Simulation summary

formula	symmetry	system	functional	V/N [Å³ per atom]	observed
Ag4Au4Ge	I4/mmm	-	HSE06 hybrid DFT	17.6	-
AuLa<sub>2</sub>Si	Amm2	-	r2SCAN+SOC	27.2	-
InSb (indium antimonide)	-	+1% biaxial strain in the (001) plane	WC	34.6	unstrained InSb (F-43m): volume 33.85 Å³/atom (diffraction)
scheelite-type lead molybdate	-	-	DFT-LDA	14.0	volume 14.88 Å³/atom (diffraction)
WNbSSe<sub>3</sub>	P3m1	at 4 GPa	rVV10	20.0	-
SnGaAuS<sub>4</sub>	I-4	-	r2SCAN meta-GGA	23.7	-
SnSrBaS<sub>4</sub>	Ama2	-	HSE06 hybrid DFT	29.1	-
GeSi<sub>10</sub>C	P3m1	-3% biaxial strain in the (0001) plane	SOGGA	17.6	-
SnAgSb	F-43m	+1.5% uniaxial strain along [001]	PET-OMat-S+D3(BJ) (machine-learned potential)	25.7	-
NaF2	C2/m	-	r2SCAN meta-GGA	12.5	-
Mg<sub>3</sub>Sr<sub>2</sub>O<sub>5</sub>	Immm	+1.6% uniaxial strain along [001]	rVV10	13.4	-
GaAl<sub>3</sub>Sb<sub>3</sub>P	R3m	-	r2SCAN meta-GGA	26.9	-
BiLi<sub>2</sub>Cs	Pmmn	-	DFT-LDA	30.9	-
Cd2Si2PSbAs2	C2	-	DFT-LDA	23.6	-
Zn<sub>2</sub>InBaGe	Imm2	-	r2SCAN meta-GGA	23.5	-
Ga<sub>2</sub>In<sub>3</sub>P<sub>2</sub>Sb<sub>3</sub>	R3m	-1% uniaxial strain along [0001]	r2SCAN+D4	28.4	-
SnSi<sub>4</sub>C<sub>5</sub>	Imm2	-	DFT (PBEsol)	11.3	-
NbPt5	P2/m	-	optPBE-vdW	16.1	-
SbSO	I4/mmm	+2% uniaxial strain along [110]	AM05	17.7	-
TiCs<sub>2</sub>Se<sub>3</sub>	Cmcm	+2% biaxial strain in the (010) plane	PET-MAD-S 1.6 (machine-learned potential)	36.1	-
Mg<sub>3</sub>BaTe<sub>4</sub>	Pm-3m	-	SCAN+rVV10	31.7	-
PbPd<sub>2</sub>Mn	Fm-3m	-	DFT (PBEsol)	16.6	-
MnFeAl2	P4/mmm	-1% biaxial strain in the (100) plane	r2SCAN meta-GGA	13.5	-
CuInSe2	P-4m2	-	PET-OMAD-S (machine-learned potential)	24.1	CuInSe2 (I-42d): volume 24.26 Å³/atom (diffraction)